DFT results

Ge2Sb2S5 (space group P-3m1) | DFT (LDA) | volume per atom 21 Å³ per atom
WSSe (space group R3m), 2D sheet, 1L | DFT (LDA) | theoretical lowest direct band-gap energy E_dir 1.797 eV; vs experiment: WSSe (alloy, P63/mmc): optical gap 1.77 eV (1 layer, micro-photoluminescence peak)
YSc2N3 (space group Immm) | SevenNet-0 (machine-learned potential) | shear modulus (VRH average) 105.1 GPa | Young's modulus E in the Hill approximation 268.1 GPa
SnSSe (space group C2/m), sheet, 1 layer | HSE06@PBE | E_vac − E_CBM 5.0 eV
Al2InAs3 (space group Cmc21) | DFT (LDA) (remark: doubtful: it includes the strain energy of another functional's geometry) | enthalpy of mixing ΔH_mix from the P3m1 end members InAs and AlAs -1.804 meV atom⁻¹
ordered Zn0.5Cd2.5WN4 (space group P1) | DFT (LDA) (remark: doubtful: it includes the strain energy of another functional's geometry) | enthalpy of mixing ΔH_mix from the Pmn21 end members Zn3WN4 and Cd3WN4 5.316 meV atom⁻¹
ordered In0.25Ga0.25Al0.5P (11-20) (space group R3m), t_film = 5.9 Å | DFT (r2SCAN) | E_vac − E_CBM 5.0 eV
ordered GaP0.8As0.2 (space group Cm) | MACE-MPA-0 (machine-learned potential) | volume per atom 21 Å³ per atom
zinc-blende CdSe (space group F-43m) | bond-order (force field) | aggregate compressional wave velocity VP 3.662 km s⁻¹ | polycrystalline transverse sound velocity 1.793 km s⁻¹ | θD^el 198.4 K; vs experiment: CdSe (P63mc): longitudinal speed of sound 3.68 km/s (polycrystal, 295 K, ultrasonic pulse-echo), transverse speed of sound 1.59 km/s, Debye temperature 181 K
ordered Hf1.5Zr1.5N2O3 (space group Cm), neutral O vacancy (site 2 of 6), pure-element reservoirs, 32-atom supercell | MACE-MPA-0 (machine-learned potential) | formation enthalpy 6.3 eV
beta-carborundum | PBE+D3 (remark: doubtful: it includes the strain energy of another functional's geometry) | E_f -0.3 eV/atom; vs experiment: formation enthalpy -0.338 eV/atom (cubic, beta, 298.15 K)
zinc-blende tin monocarbide (110), 8.9 Å thick hydrogen-passivated film | PBE+D3 | E_vac − E_CBM 2.7 eV
In2GaS4 (space group P3m1) | DFT (LDA) | near-Fermi-level density of states (DOS, window half-width ≈ 0.4 eV) 0.354 states/eV per atom
LaSbTe (100) (space group P4/nmm), t_film = 11.1 Å | DFT-PBE | mean nearest-neighbor separation 3.146 Å | separation of the film's two opposite outermost atomic planes 9.111 Å | shortest interatomic distance 3.040 Å
PbSnSTe (space group R3m) | DFT-PBE (remark: doubtful: the gap is so narrow that the bands may be inverted) | electron effective mass m* 0.12 m_e
ordered In2S2.5Se0.5 (100) (space group C2), t_film = 9.7 Å | DFT-PBE | theoretical band-gap energy 0.8 eV
tantalum(V) oxide (010) (space group Pmmn), t_film = 19.5 Å | revPBE | valence band maximum below the vacuum level 5.5 eV
Ta2W2GeSi7 (space group Cm) | DFT-PBE | near-Fermi-level density of states (DOS, window half-width ≈ 0.4 eV) 0.233 states/eV per atom
HfSnS2Se2 (space group P2/m) | rev-vdW-DF2 | theoretical band-gap energy 0.0 eV
alpha-cadmium(II) sulfate, Cu substitutional on Cd, 1-in-4 replacement | AM05+U | cell spin magnetic moment 1 μB | maximum site-projected spin moment 0.776 μB
PdAu (space group R-3m), neutral O interstitial, under +1% of biaxial strain in the (0001) plane ({111} on the underlying cubic axes), 32-atom cell | DFT-PBE | near-Fermi-level density of states (DOS, window half-width ≈ 0.4 eV) 0.595 states/eV per atom
ordered Hf0.6Zr0.4N (010) (space group Immm), t_film = 9.0 Å | DFT (r2SCAN) | near-Fermi-level density of states (DOS, window half-width ≈ 0.2 eV) 0.434 states/eV per atom
ordered PtGe0.5Si0.5 (space group Pmn21), Al substitutional on Ge, 1-in-8 replacement | DFT-PBE | near-Fermi-level density of states (DOS, window half-width ≈ 0.4 eV) 0.250 states/eV per atom
gold (001), t_film = 4.1 Å | DFT-PBE | near-Fermi-level density of states (DOS, window half-width ≈ 0.2 eV) 0.303 states/eV per atom
KCu3S2 (100) (space group C2/m), t_film = 13.2 Å | PBE+D3 | valence band maximum below the vacuum level 3.3 eV
HfZrO4 (space group P21/c), (010) surface, 9.7 Å film | HSE06@PBE | theoretical band-gap energy 6.1 eV
WMoS2Se2 (space group P3m1), Bi substituting for Se (site 1 of 4), 1 in 12 | vdW-DF-cx (remark: doubtful: it includes the strain energy of another functional's geometry) | ΔE_sub 2.2 eV
Mg2BeCd2Te5 (11-20) (space group R3m), t_film = 9.0 Å | r²SCAN+rVV10 | theoretical band-gap energy 2.4 eV
MgTaNbO6 (100) (space group P-421m), t_film = 4.7 Å | PET-OMat-S (machine-learned potential) | surface formation energy 0.8 J/m²
ordered AgIn0.5Ga0.5Se2 (100) (space group I-4), t_film = 6.0 Å | PET-OMat-S+D3(BJ) (machine-learned potential) | surface formation energy 0.7 J/m²
MgCdSn2O6 (space group R3), Zn substituting for Cd, 1 in 4 | DFT-PBEsol | unit cell dimension a 5.374 Å | lattice parameter c 14.35 Å | average nearest-neighbor distance at the 6-coordinate dopant site 2.237 Å | atomic volume change ΔΩ/Ω0 -1.369 %
SnSi2Ge3 (space group Imm2), (010) surface, 12.1 Å film, hydrogen-capped | DFT (LDA) | valence band maximum below the vacuum level 4.0 eV